Simulation summary

According to DFT-HSE06, a (111)-cut slab of Cu2 P1 (approx. thickness 12 Å, Ir instead of the outermost Cu) has a calculated energy gap of 0.0 eV. At the HSEsol+SOC level, the (100) surface of RbMgSb (P4/nmm) (21.8 Å film) shows a calculated energy gap of 1.3 eV. According to HISS, a (0001) film of Ta2Nb5 (about 13 Å thick ({111} on the underlying cubic axes), with Ti for the outermost Ta) has a calculated energy gap of 0.0 eV. At the vdW-DF3-opt1 level, the tetragonal C1 Hf2 N2 Nb1(100) surface (I4mm) (thickness t = 9.5 Å) shows a calculated energy gap of 0.0 eV. According to DFT-HSE06, the tetragonal Cl4 K2 Ni1(001) surface (I4/mmm) (thickness t = 15.0 Å) has a calculated energy gap of 3.1 eV. At the HSEsol level, a (110)-cut slab of Au1 Ga2 Pt1 (roughly 9 angstroms thick, using the ordered phase's crystallographic axes, outermost gallium atoms replaced by indium) shows a calculated energy gap of 0.0 eV. At the DFT-HSE06 level, the rhombohedral Al1 C1 Cr2(11-20) surface (R-3m) (thickness t = 7.0 Å) shows a calculated energy gap of 0.0 eV. When bulk Al1 C1 Cr2 (P63/mmc) is measured, the band gap is 0 eV (a metal, no gap). According to MS-PBEl, orthorhombic Co3 Mn1 Ru2 (Amm2) has a calculated energy gap of 0.0 eV. At the DFT-HSE06 level, the monoclinic Co3 Cs1 O6(100) surface (C2/m) (thickness t = 9.4 Å) shows a calculated energy gap of 1.9 eV. According to DFT-HSE06, the (11-20) surface of Ta7Mo (R-3m) (4.6 Å film) has a calculated energy gap of 0.0 eV. According to DFT-PBEsol, the rhombohedral Ag1 Al4 Ni3(11-20) surface (R3m) (thickness t = 4.1 Å) has a calculated energy gap of 0.0 eV. According to DFT-HSE06, the tetragonal Cu1 In4(001) surface (P4/nbm) (thickness t = 11.5 Å) has a calculated energy gap of 0.0 eV. At the DFT-r2SCAN level, the tetragonal Pd1 Rh1 Ti4(110) surface (P4/mmm) (thickness t = 8.6 Å) shows a calculated energy gap of 0.0 eV. According to DFT-HSE06, the (100) surface of Mg2Pd3As2 (C2/m) (9.5 Å film) has a calculated energy gap of 0.0 eV. According to DFT-HSE06, Y2ZrCo2 (Immm) has a calculated energy gap of 0.0 eV. According to DFT-r2SCAN, the rhombohedral Cu1 F6 Ni1(11-20) surface (R-3) (thickness t = 4.9 Å) has a calculated energy gap of 1.0 eV. According to HSE06@PBE, a sheet of InGaSe2 (P3m1) (3 layers) has a calculated energy gap of 1.6 eV. At the HISS level, tetragonal Sc4 Y1 (I4/mmm) shows a calculated energy gap of 0.0 eV. According to r²SCAN+rVV10, tetragonal Mn1 O6 Sr2 Te1 (I4/m) (remark: not the ground state) has a calculated energy gap of 0.8 eV. According to DFT-HSE06, a (110)-cut slab of Ag2 In1 Y1 (approx. thickness 10 Å, Cd instead of the outermost Ag) has a calculated energy gap of 0.0 eV. According to DFT-HSE06, triclinic Bi1 Ir1 O6 Sr2 (P-1) (remark: not the ground state; doubtful) has a calculated energy gap of 0.9 eV. At the DFT (LDA) level, tetragonal Ni1 Pt1 (I41/amd) shows a calculated energy gap of 0.0 eV. When Pt0.5Ni0.5 (alloy, disordered fcc, Fm-3m) is measured, the band gap is 0 eV (a metal, no gap). At the DFT-r2SCAN level, monoclinic La1 Ni1 S3 Sc1 (P21/m) shows a calculated energy gap of 0.0 eV. According to WC, the monoclinic Mo8 Nb1 W2(100) surface (C2/m) (thickness t = 11.2 Å) has a calculated energy gap of 0.0 eV. According to HSEsol, the (001) surface of Y2NiF8 (C2/m) (8.6 Å film) has a calculated energy gap of 6.0 eV. According to DFT-HSE06, monoclinic Au9 Mg2 (C2/m) has a calculated energy gap of 0.0 eV. According to HISS, the monoclinic Cu1 Hg1 In1 Te3(010) surface (Cm) (thickness t = 4.4 Å) has a calculated energy gap of 2.1 eV. At the HISS level, the B11 TiAu(100) surface (P4/nmm) (thickness t = 5.0 Å) shows a calculated energy gap of 0.0 eV. At the DFT-HSE06 level, ReSeTe (F-43m) shows a calculated energy gap of 0.6 eV. At the DFT-HSE06 level, the (0001) surface of Au3Ag3Ga (P63/m) (11.8 Å film) shows a calculated energy gap of 0.0 eV. At the DFT-HSE06 level, the (110) surface of ScIrCoGa (F-43m) (8.6 Å film) shows a calculated energy gap of 0.0 eV. According to DFT-PBEsol, the tetragonal Co2 Ni2 Pt1(110) surface (I4/mmm) (thickness t = 3.6 Å) has a calculated energy gap of 0.0 eV.